Calculated properties

When NbMoInC (P-3m1) is calculated with PBEsol+DMFT, the calculated band gap Eg is 0.00 eV.
When CsKLiSb (P21/m) is calculated with PBEsol, the formation energy is -0.48 eV atom⁻¹.
We ran r2SCAN on Rb3NbSe3Te (Cm) (Cm atomic arrangement with 53% mixed pairs) and found that its relative energy vs. R3m ordering is -0.001 meV/atom.
When Mn2CoSi (I4/mmm) is calculated with MGGAC (remark: doubtful), the density of states within about 0.2 eV of the Fermi energy is 0.359 states/eV per atom, the spin polarization P close to the Fermi level is 100 % and the maximum spin magnetic moment on a single atom is 3.346 Bohr magnetons.
We ran optB86b-vdW on InScZnO4 (R3m) (biaxial ε∥ = -2%, (0001) plane) and found that its electron effective mass m* is 0.27 m0.
We ran SevenNet-0 (machine-learned potential) on W3Pt2 (P63/mmc) (remark: without LO-TO splitting) and found that its ω_max(Γ) is 199 cm⁻¹.
We ran LDA on a two-dimensional crystal of Ge2Bi2S5 (constrained to the Ge2Bi2Se5 lattice) and found that its electron effective mass m* is 0.15 m0.
When C2F3N (P21/c) (at 1.5 GPa) is calculated with HISS+SOC (remark: doubtful), the electron effective mass m* is 2.84 m0.
We ran PBEsol on LuF3 (Pm-3m) (-1.2% uniaxial strain along [001]) and found that its min. optical phonon freq. at Γ (imag. as negative) is 79.23 cm⁻¹, its average electronic part of the relative permittivity is 2.037, its isotropically averaged refractive index n(λ → ∞) is 1.427 and its extraordinary minus ordinary refractive index is -0.001. As measured, unstrained LuF3 (Pnma) has an electronic permittivity of 2.367 (along b, 295 K, polarized infrared reflectance) and a refractive index of 1.525 (at 589 nm, only one index listed).
We ran rVV10 on C18H16O4S2 (P21/c) (at 2 GPa) and found that its orientationally averaged effective hole mass (harmonic average) is 2.859 m0.
When Ga4AlN2As3 (R3m) is calculated with mBEEF, the calculated band gap Eg is 0.00 eV.
We ran PBEsol on InAlB2P4 (I-42m) and found that its electron effective mass m* is 0.48 m0.
We ran SCAN on Pb2HgSnS4 (R-3m) (remark: doubtful: it includes the strain energy of another functional's geometry) and found that its formation energy is -0.40 eV atom⁻¹.
When ZrSnSi2O8 (I-4) is calculated with MS-B86bl, the cell volume per atom is 10.0 Å³/atom.
We ran PBEsol on PtSSe (I212121) (constrained to the SnSSe lattice) and found that its density of states within about 0.2 eV of the Fermi energy is 0.958 states/eV per atom.
When BaMoSe3 (Pm-3m) is calculated with AM05, the density of states within about 0.2 eV of the Fermi energy is 0.693 states/eV per atom.